PBEsol predicts that carbon on the nitrogen site (site 5 of 8) in Cr$_2$TiNbN$_4$ in P1, #1 (substitution level 1/16) has an a-axis length of 2.985 Å, a b of 5.130 Å, a lattice parameter c of 9.778 Å, a doped-site bond distance d$_{avg}$, averaged over the 6 nearest neighbours of 2.094 Å and a per-atom volume change ΔV/V$_0$ of 0.107 %.
r2SCAN+D3(BJ) gives NbW$_4$S$_5$Se$_5$ in Cm, #8 an a-axis length of 12.71 Å, a b of 3.272 Å, a lattice parameter c of 14.68 Å, a mass per unit volume of 7.877 g/cm³, a mean nearest-neighbor separation of 2.444 Å and a lattice angle β of the conventional cell of 107.2 °.
r2SCAN predicts that Ge3Si2 in I-4m2 has an a-axis length of 3.941 Å and a lattice parameter c of 27.83 Å.
PBEsol predicts that P substituting for S (8-fold site) in NpS2 in P4/nmm (1 in 16) has an a-axis length of 3.834 Å, a lattice parameter c of 7.531 Å, a doped-site bond distance d$_{avg}$, averaged over the 8 nearest neighbours of 2.652 Å and a per-atom volume change ΔV/V$_0$ of -0.153 %.
PBEsol gives iron monoboride in Cmcm, #63 an a-axis length of 2.833 Å, a b of 7.387 Å and a lattice parameter c of 2.953 Å. When it is measured, a = 2.951, b = 7.564, c = 2.953 Å (powder, X-ray diffraction, on the paper's own axes).
r2SCAN predicts that beryllium on the gallium site in zincblende gallium phosphide in F$\bar{4}$3m, #216 (substitution level 1/16) has an a-axis length of 5.418 Å, a doped-site bond distance d$_{avg}$, averaged over the 4 nearest neighbours of 2.201 Å and a per-atom volume change ΔV/V$_0$ of -1.813 %.
r2SCAN predicts that Hf2GeSiO8 in Cmmm has an a-axis length of 6.412 Å, a b of 6.569 Å and a lattice parameter c of 6.003 Å.
r2SCAN gives bromine on the selenium site (next to 2 Cd and 2 Zn) in Cd$_2$ZnSe$_3$ in Imm2, #44 (substitution level 1/15) an a-axis length of 4.257 Å, a b of 12.77 Å, a lattice parameter c of 6.030 Å, a doped-site bond distance d$_{avg}$, averaged over the 4 nearest neighbours of 2.852 Å and a per-atom volume change ΔV/V$_0$ of 2.534 %.
r2SCAN gives Sb substituting for S (site 1 of 3) in In2S3 in I41/amd (1 in 24) an a-axis length of 7.708 Å, a lattice parameter c of 33.03 Å, a doped-site bond distance d$_{avg}$, averaged over the 4 nearest neighbours of 2.833 Å and a per-atom volume change ΔV/V$_0$ of 1.986 %.
r2SCAN gives lead on the mercury site (site 1 of 4) in ordered Mg$_{0.125}$Cd$_{0.375}$Hg$_{0.5}$Te in Pm, #6 (substitution level 1/8) an a-axis length of 8.037 Å, a b of 4.647 Å, a lattice parameter c of 15.36 Å, a doped-site bond distance d$_{avg}$, averaged over the 4 nearest neighbours of 3.093 Å and a per-atom volume change ΔV/V$_0$ of 1.802 %.
r2SCAN predicts that Au substituting for Ni in gamma′-Ni3Al in Pm-3m (1 in 24) has an a-axis length of 3.551 Å, a doped-site bond distance d$_{avg}$, averaged over the 12 nearest neighbours of 2.581 Å and a per-atom volume change ΔV/V$_0$ of 2.141 %.
HSE06 predicts that tellurium on the iodine site (site 1 of 2) in ordered Rb$_{0.5}$K$_{0.5}$SrI$_3$ in R3, #146 (substitution level 1/18) has an a-axis length of 8.764 Å, a lattice parameter c of 22.55 Å, a doped-site bond distance d$_{avg}$, averaged over the 4 nearest neighbours of 3.549 Å and a per-atom volume change ΔV/V$_0$ of 0.338 %.